DFT results

Cl3 P1 Sc2 (P4/mmm, no. 123), under uniaxial strain of +3% in the [110] direction by PW91 → volume per atom 23.3 Å3/atom
alpha-Si3N4 (P31c, no. 159), -0.75% biaxial strain parallel to (0001) by GFN1-xTB (tight binding) → strain energy E_s 1.424 meV atom⁻¹, direction-averaged in-plane stress σ_ip (positive for tension) -2.637 GPa
Mo1 S8 Sn1 Zr2 (P3m1, no. 156) by optB88-vdW → volume per atom 21.8 Å3/atom
alpha-GeTe (R3m, no. 160), +0.75% biaxial strain parallel to (0001) by PET-OMat-S (machine-learned potential) → volume per atom 28.5 Å3/atom; vs expt.: unstrained GeTe (Fm-3m): volume = 27.27 Å³/atom (diffraction)
24R-SiC, +1.2% biaxial strain parallel to (0001) by Tersoff (force field) → volume per atom 10.0 Å3/atom; vs expt.: unstrained SiC (24-layer polytype, R3m): volume = 10.37 Å³/atom (diffraction)
Hf3 S1 Se5 (R3, no. 146), +1% equibiaxial strain in (0001), other strain components zero by rev-vdW-DF2 → directionally averaged hole effective mass (harmonic mean) 0.520 m0, strain energy E_s 2.033 meV atom⁻¹, direction-averaged in-plane stress σ_ip (positive for tension) 1.394 GPa
Co4 Fe5 Pd1 (P4/mmm, no. 123) by EAM (force field) (remark: doubtful: it relaxed to a cell whose proportions differ from the given one's by over 8%; without LO-TO splitting) → ω_max(Γ) 285 cm-1
wurtzite ZnTe (P63mc, no. 186) by PBE+D3(BJ) → volume per atom 28.5 Å3/atom; vs expt.: volume = 27.59 Å³/atom (diffraction)
Cu2 Fe1 Ge1 S4 (Fmm2, no. 42), applied [010]–[001] shear of +3% by SevenNet-l3i5 (machine-learned potential) → strain energy E_s 1.666 meV atom⁻¹, shearing stress (τ) 0.953 GPa
Ba2AlSbO6 (P4/mmm) by r2SCAN+D3(BJ)-ATM → Hill-averaged shear modulus G_H 113.2 GPa, Young's modulus (Voigt–Reuss–Hill average) 274.7 GPa, elastic stiffness coefficient c11 305.1 GPa, elastic stiffness coefficient c12 105.1 GPa, elastic stiffness coefficient c13 102.8 GPa
Ge3 Si5 (Cm, no. 8), under uniaxial strain of -1.5% in the [100] direction by GFN1-xTB (tight binding) → volume per atom 22.6 Å3/atom
HfTa2 (Fd-3m) by MACE-MPA-0 (machine-learned potential) → volume per atom 20.0 Å3/atom
MoCrC2 (P63/mmc) by PET-OMat-S (machine-learned potential) → elastic stiffness coefficient c44 280.1 GPa, Poisson's ratio (Voigt–Reuss–Hill average) 0.222, longitudinal wave velocity of the polycrystalline aggregate 9.358 km s⁻¹, transverse sound velocity v_t of the polycrystalline aggregate 5.597 km s⁻¹, Debye temperature Θ_D from the average sound velocity 874.2 K
L21 TiFe2Sn, +0.5% biaxial strain parallel to (001) by DFT (PBEsol) → density ρ 8.640 g/cm^3, mean nearest-neighbour distance 2.590 Å, shortest Sn–neighbor distance in the first coordination shell 2.590 Å, d_max from Sn to its first coordination shell 2.590 Å, lattice strain perpendicular to the (001) planes -0.357 %
Fe3 S1 Se2 (P-6m2, no. 187) by SevenNet-l3i5 (machine-learned potential) → ΔE_f -0.14 eV/atom
Mo3 Si8 W1 (C2/m, no. 12), -0.8% biaxial strain parallel to (001) by r2SCAN meta-GGA → volume per atom 13.2 Å3/atom
Co11 Hf1 Y1 (Imm2, no. 44), applied [001]–[010] shear of +3.38% by DFT (PBEsol) → mean nearest-neighbour distance 2.376 Å, shortest Y–neighbor distance in the first coordination shell 2.742 Å, d_max from Y to its first coordination shell 3.272 Å
N2 Ti1 Zr1 (R-3m, no. 166), under uniaxial strain of -2.4% in the [11-20] direction by PET-OMAD-S (machine-learned potential) → volume per atom 10.4 Å3/atom
cubic BaZrO3 (Pm-3m), +2.4% biaxial strain in the (110) plane by PW91 → strain energy E_s 15.09 meV atom⁻¹, direction-averaged in-plane stress σ_ip (positive for tension) 6.552 GPa
cubic SrTiO3 (Pm-3m) by SCAN → ΔE_f -3.53 eV/atom; vs expt.: formation enthalpy = -1680.7 kJ/mol (298 K)
Hf1 Si4 Ta1 (Pmma, no. 51) by r2SCAN meta-GGA → average DOS within approximately ±0.4 eV of the Fermi level 0.346 states/eV per atom
rhombohedral BaTiO3 (R3m) by DFT (PBE) → density ρ 5.748 g/cm^3, mean nearest-neighbour distance 2.055 Å, cell length a 5.739 Å, unit-cell edge length c 7.086 Å, shortest Ti–X distance (X any atom) 1.870 Å; vs expt.: a = 5.656, c = 6.951 Å (rhombohedral, hexagonal axes); BaTiO3 (phase not stated): density = 5.9 g/cm³ (described as isotropic)
Ge3 S4 Sn1 (Cm, no. 8) by GW (G0W0 from PBE) (remark: doubtful: the gap is so narrow that the bands may be crossed or inverted) → calculated E_gap 0.12 eV; vs expt.: Ge0.75Sn0.25S (Pnma): band gap = 1.4 eV (nanostructure, diffuse reflectance)
KAlMo2O8 (P-3m1), at 1.5 GPa by CHGNet 0.3.0 (machine-learned potential) → volume per atom 16.0 Å3/atom